Computed values

## SiAsS (P-1)
HSE03 results
calculated smallest valence-to-conduction band gap at the same k-point: 2.459 eV
mh* (harmonic average over directions): 1.135 m₀

## Cs2CaCdI6 (P-3m1), (10-10) face, 7.1 Å film
GW (G₀W₀@r2SCAN) results
calculated smallest valence-to-conduction band gap at the same k-point: 5.520 eV

## SrAuBi (F-43m), (110) face, 10.0 Å film
HSE06 hybrid DFT results
remark: doubtful
calculated smallest valence-to-conduction band gap at the same k-point: 0.291 eV

## Ba2SrS3, (100) film, about 11 Å thick ({110} on the underlying cubic axes), with Pb for the outermost Ba
HSE06 hybrid DFT results
calculated smallest valence-to-conduction band gap at the same k-point: 1.634 eV

## Ga3AlPSb3, (11-20) film, about 8 Å thick (on the ordered crystal's own axes)
BEEF-vdW results
calculated smallest valence-to-conduction band gap at the same k-point: 1.245 eV

## CsNa2Bi (P-3m1), (10-10) surface, 9.7 Å film
HSE06 hybrid DFT results
calculated smallest valence-to-conduction band gap at the same k-point: 0.158 eV

## AlPSiS (P3m1), 2D sheet, 3 layers
DFT-LDA results
calculated smallest valence-to-conduction band gap at the same k-point: 0.942 eV

## ordered Si0.5Ge0.5 (C2)
HSE06 hybrid DFT results
calculated smallest valence-to-conduction band gap at the same k-point: 1.829 eV

## Sn4PtS9Se (Cm), 2D sheet, 2 layers
rVV10 results
calculated smallest valence-to-conduction band gap at the same k-point: 1.264 eV

## In4AlN3P2 (R3m), (11-20) face, 7.3 Å film
r2SCAN meta-GGA results
calculated smallest valence-to-conduction band gap at the same k-point: 0.905 eV

## strontium orthostannate (Cmce), (110) face, 5.2 Å film
r2SCAN meta-GGA results
calculated smallest valence-to-conduction band gap at the same k-point: 2.731 eV
experiment: bulk Sr2SnO4 (Cmce): optical gap = 4.6 eV (roughly, at an unstated temperature, by optical absorption)

## Sr2PbSnO6 (P21/c), (010) surface, 11.8 Å film
r2SCAN meta-GGA results
calculated smallest valence-to-conduction band gap at the same k-point: 1.168 eV

## KInTe2 (I4/mcm)
HISS+SOC results
calculated smallest valence-to-conduction band gap at the same k-point: 2.314 eV

## K3NbSe2Te2 (Fmm2), (110) surface, 12.1 Å film
HSE06 hybrid DFT results
calculated smallest valence-to-conduction band gap at the same k-point: 2.164 eV

## ordered In2S1.5Se1.5 (C2), (100) face, 19.6 Å film
HSE06 hybrid DFT results
calculated smallest valence-to-conduction band gap at the same k-point: 1.072 eV

## ordered SnS0.5Se1.5 (Pmn2_1), 2D sheet, 1 layer
HSEsol results
calculated smallest valence-to-conduction band gap at the same k-point: 1.659 eV

## W3Mo2S7Se3 (Cm), 2D sheet, 1 layer
HSE06+D3(BJ) results
calculated smallest valence-to-conduction band gap at the same k-point: 2.144 eV
mh* (harmonic average over directions): 0.433 m₀

## scrutinyite (lead dioxide), (010) face, 8.9 Å film
HSE12s results
calculated smallest valence-to-conduction band gap at the same k-point: 1.503 eV

## Li2RaSiS4 (I-42m), (100) surface, 9.9 Å film
r2SCAN meta-GGA results
calculated smallest valence-to-conduction band gap at the same k-point: 3.047 eV

## KHgTlTe (F-43m), (110) face, 5.7 Å film
HSE06 hybrid DFT results
remark: doubtful: the cells may differ in a second way, such as a distortion that only some of them made, so their differences needn't come from the stated change
calculated smallest valence-to-conduction band gap at the same k-point: 1.850 eV

## TiS2I2 (C2/m), 2D sheet, 2 layers
DFT-LDA results
calculated smallest valence-to-conduction band gap at the same k-point: 0.773 eV

## ordered Ga0.5Al0.5Sb (I-42d), (110) face, 8.7 Å film
HISS+SOC results
calculated smallest valence-to-conduction band gap at the same k-point: 1.860 eV

## RbNa2H3 (Immm), (010) face, 9.5 Å film
DFT (PBEsol) results
calculated smallest valence-to-conduction band gap at the same k-point: 3.258 eV

## CoI3 (R-3), 2D sheet, 1 layer
GW (G₀W₀@r2SCAN) results
calculated smallest valence-to-conduction band gap at the same k-point: 2.785 eV